DFT results

LiCa3In intermetallic (Cmcm) by DFT-r2SCAN => width of the hyperbolic range of photon energy 0.00 eV, chroma C* 18, lightness L* 77.3, redness a* 8, yellowness b* 16, least plasma energy over polarisations 2.68 eV
Nb2Pt (P42/mnm) by DFT-r2SCAN => volume 17.0 Å³/atom
Nb2AlB6 (niobium aluminum boride) (P6/mmm) by r²SCAN+rVV10, from the Fermi surface => mean plasma frequency 5.69 eV
chalcopyrite AgGaSe2 (I-42d) by DFT-r2SCAN => lattice thermal conductivity along a at 300 K by the Boltzmann equation in r2SCAN 0.85 W/(m K), lattice thermal conductivity along b at 300 K by the Boltzmann equation in r2SCAN 0.85 W/(m K), lattice thermal conductivity along c at 300 K by the Boltzmann equation in r2SCAN 0.74 W/(m K), free path beyond which half of the heat is carried at 300 K by the Boltzmann equation in r2SCAN 7.5 nm, mean lattice thermal conductivity with one isotope of each element at 300 K by the Boltzmann equation in r2SCAN 0.82 W/(m K), share of the heat-carrying phonons' scattering that is by four-phonon collisions in r2SCAN at 300 K 35.4 %; vs experimental value: thermal conductivity = 1.1 W/(m K) (single crystal, in the basal plane), thermal conductivity = 1 W/(m K) (single crystal, along c)
LiPr4IrO8 (lithium praseodymium iridium oxide) (Cmmm) by DFT-r2SCAN (remark: 4f moments left out) => largest atomic moment 0.90 μB, magnetisation 0.00 T, lead of parallel spins over the best other order -30 meV per magnetic atom
CaCu6Ge2 (P4/mmm) by DFT-r2SCAN => product of λ and the phonons' mean square energy in r2SCAN 75 meV², logarithmic mean energy of the phonons that couple in r2SCAN 10.9 meV
gamma-Cu5Zn8 by DFT-r2SCAN => volume 12.8 Å³/atom; vs experimental value: volume = 13.46 Å³/atom (diffraction)
LaCu3S3 (R-3), (10-11) surface by DFT-r2SCAN => surface energy 0.48 J/m2